Calculated properties

Task: estimate the PBEsol+DMFT result for LaCo₂Ga (R-3m).
Answer: computed band gap 0.00 eV

Task: estimate the rVV10 result for Ti₂Ta₂SeS (Imma).
Answer: computed band gap 0.00 eV

Task: estimate the HISS result for TiRh₂Al₃ (P4/mmm) (+1.5% biaxial strain in the (001) plane).
Answer: computed band gap 0.00 eV

Q: What does DFT-PBEsol give for AuPdSn (F-43m)?
A: The computed band gap is 0.00 eV.

Q: What does GW (G₀W₀@r2SCAN) give for BaCa2ZnO4 (Cmmm)?
A: The computed band gap is 3.92 eV.

Task: estimate the HSE03 result for ZrNb₂C₂ (R-3m) (on the lattice of TaNb2C2).
Answer: computed band gap 0.00 eV

Measurements on unstrained Ag0.5Ga0.5Ge0.5Se2 (alloy, I-42d) find a band gap of 1.85 eV (optical absorption).
Q: What does hybrid DFT (HSE06) give for AgGaGeSe₄ (I-4) (+2.4% uniaxial strain along [100], other dimensions held)?
A: The computed band gap is 2.10 eV.

Task: estimate the evGW0@PBEsol result for K₄PtP₂S₈ (P-1).
Answer: computed band gap 4.00 eV

Q: What does DFT (r2SCAN) give for ErSF (P4/nmm) (remark: not the ground state)?
A: The computed band gap is 0.00 eV.

Measurements on ZnO2 (Pa-3) find a band gap of 4.5 eV (nanostructure, optical measurement).
Q: What does TASK give for ZnO₂ (Pa-3) (-1.5% biaxial strain in the (001) plane)?
A: The computed band gap is 3.40 eV.

Task: estimate the GW (G₀W₀@PBEsol) result for Mg₂STe (I-42d) (at 2 GPa).
Answer: computed band gap 3.93 eV

Q: What does DD-RSH-CAM give for Mg₂SnSiN₄ (I-42m) (at 4 GPa)?
A: The computed band gap is 3.53 eV.

As measured, Sb2Se3 (phase not stated) has a band gap of 1.2 eV (direct, approximate value).
Task: estimate the HSE06+D3(BJ) result for Sb₂Se₃ (P-3m1).
Answer: computed band gap 0.24 eV

Task: estimate the DFT (r2SCAN) result for InGa₂AsSb₂ (P3m1) (-1.2% biaxial strain in the (0001) plane).
Answer: computed band gap 0.00 eV

Q: What does M05 give for LiAcSbH (P3m1)?
A: The computed band gap is 2.05 eV.

Task: estimate the DFT-PBEsol result for HgZnSeS (Cc) (-2.4% uniaxial strain along [010]).
Answer: computed band gap 0.26 eV

In the lab, SrTe (Fm-3m) at ambient pressure shows a smallest direct gap of 3.6 eV (optical spectroscopy).
Q: What does hybrid DFT (HSE06) give for SrTe (P6₃/mmc) (at 3 GPa)?
A: The computed band gap is 2.45 eV.

Q: What does hybrid DFT (HSE06) give for orthorhombic SrZrO₃ (Pnma) (+4.5% shear strain between [010] and [100])?
A: The computed band gap is 5.21 eV.

Measurements on V3Si (Pm-3n) find a band gap of 0 eV (a metal, no gap).
Q: What does hybrid DFT (HSE06) give for V₃Si (Pm-3m)?
A: The computed band gap is 0.00 eV.

Task: estimate the r2SCAN+rVV10 result for P2Te (P21/m) (on the lattice of P2Se).
Answer: computed band gap 0.00 eV

Q: What does hybrid DFT (HSE06) give for BeZnSe₂ (Pna2₁) (at 1.5 GPa)?
A: The computed band gap is 3.78 eV.

Q: What does DD-PBE0 give for RbO₄Cl (I-42m) (on the lattice of KO4Cl)?
A: The computed band gap is 10.95 eV.

Q: What does DD-RSH-CAM give for CsPdO6Cl (P312)?
A: The computed band gap is 4.88 eV.

Q: What does r2SCAN+rVV10 give for K2LiScI2Br4 (I4/m) (-0.75% biaxial strain in the (110) plane)?
A: The computed band gap is 3.20 eV.

Q: What does hybrid DFT (HSE06) give for Al₄SbBi₃ (P-43m)?
A: The computed band gap is 0.73 eV.

Task: estimate the DFT-PBEsol result for BaTiN₂ (I-42d).
Answer: computed band gap 1.80 eV

Task: estimate the GW (G₀W₀@HSE06) result for TaMnCoAl (F-43m) (at 1.5 GPa).
Answer: computed band gap 0.78 eV

Q: What does r2SCAN+D3(BJ) give for CsKAs2O4 (C2) (on the lattice of CsKSb2O4)?
A: The computed band gap is 2.86 eV.

In the lab, Rb2SnCl6 (Fm-3m) shows an optical gap of 4.42 eV (powder, diffuse reflectance).
Q: What does DFT-PBEsol give for vacancy-ordered double perovskite Rb₂SnCl₆ (Fm-3m)?
A: The computed band gap is 2.45 eV.

Task: estimate the mBJ result for Si₄C₃Ge (I-42m).
Answer: computed band gap 0.86 eV

In the lab, MgSiO3 (enstatite, Pbca) shows a band gap of 8.8 eV (300 K, normal-incidence specular reflectance).
Q: What does hybrid DFT (HSE06) give for MgSiO₃ post-perovskite?
A: The computed band gap is 7.04 eV.

Task: estimate the DD-RSH-CAM result for ScGa2AlN4 (P3m1) (-4.5% biaxial strain in the (0001) plane).
Answer: computed band gap 4.14 eV